Simulation summary

MACE-MPA-0 (machine-learned potential) gives GaAs (R-3m) (on the lattice of GaP) a lowest optical phonon at the zone centre (negative if imaginary) of 37.84 cm⁻¹.
GFN1-xTB (tight binding) gives WZ InP ((0001) biaxial strain, ε∥ = +2%, ε⊥ = 0) a lowest optical phonon at the zone centre (negative if imaginary) of 49.83 cm⁻¹.
PET-OMat-S (machine-learned potential) predicts that K₂Cu₂Cl₃Br₃ (Cm, no. 8) has a lowest optical phonon at the zone centre (negative if imaginary) of -61.02 cm⁻¹.
PBE+D3(BJ) predicts that WMoS₃Te (P3m1, no. 156) (biaxial ε∥ = +3%, (0001) plane) has a lowest optical phonon at the zone centre (negative if imaginary) of 31.46 cm⁻¹.
SevenNet-l3i5 (machine-learned potential) predicts that GaCoO3 (Pm-3m) has a lowest optical phonon at the zone centre (negative if imaginary) of -321.0 cm⁻¹.
GGA-PBE predicts that scandium gallium aluminum nitride (ScGaAlN₃) (P3m1, no. 156) (in the ScInAlN₃ lattice) has a lowest optical phonon at the zone centre (negative if imaginary) of -73.97 cm⁻¹, a mean electronic relative permittivity of 8.806 and a long-wavelength refractive index (mean over directions) of 2.968.
PET-OMAD-S (machine-learned potential) gives Ba₃Zr₂S₄Te₃ (I4mm, no. 107) a lowest optical phonon at the zone centre (negative if imaginary) of 22.29 cm⁻¹.
PET-OMAD-S (machine-learned potential) predicts that strontium calcium tungsten sulfide (SrCaW₂S₆) (P4/mmm, no. 123) has a lowest optical phonon at the zone centre (negative if imaginary) of -109.5 cm⁻¹.
PET-MAD-S 1.6 (machine-learned potential) predicts that indium gallium aluminum arsenide (InGa₂Al₂As₅) (R3m, no. 160) has a lowest optical phonon at the zone centre (negative if imaginary) of 40.17 cm⁻¹.
GGA-PBE predicts that titanium carbide (TiC) (P3m1, no. 156) has a lowest optical phonon at the zone centre (negative if imaginary) of -199.6 cm⁻¹.
SevenNet-0 (machine-learned potential) predicts that TiZr4N5 (Immm) has a lowest optical phonon at the zone centre (negative if imaginary) of 111.0 cm⁻¹.
GGA-PBEsol predicts that zinc-blende AlAs (biaxial ε∥ = +0.75%, (001) plane) has a lowest optical phonon at the zone centre (negative if imaginary) of 349.4 cm⁻¹ and a mean electronic relative permittivity of 9.624. In experiments on unstrained AlAs (F-43m), the electronic permittivity is 8.16.
GGA-PBEsol gives Ga₂AlP₂As (I-4m2, no. 119) a lowest optical phonon at the zone centre (negative if imaginary) of 84.25 cm⁻¹.
CHGNet 0.3.0 (machine-learned potential) gives ordered Sn₀.₅Ge₀.₅O₂ (Cmmm, no. 65) (biaxial ε∥ = -1.5%, (010) plane) a lowest optical phonon at the zone centre (negative if imaginary) of 57.55 cm⁻¹.
GGA-PBE predicts that LaH₂Cl (P6/mmm, no. 191) has a lowest optical phonon at the zone centre (negative if imaginary) of -37.83 cm⁻¹.
MACE-MPA-0 (machine-learned potential) gives chromium zirconium hafnium nitride (CrZrHfN₃) (I4mm, no. 107) a lowest optical phonon at the zone centre (negative if imaginary) of 113.0 cm⁻¹.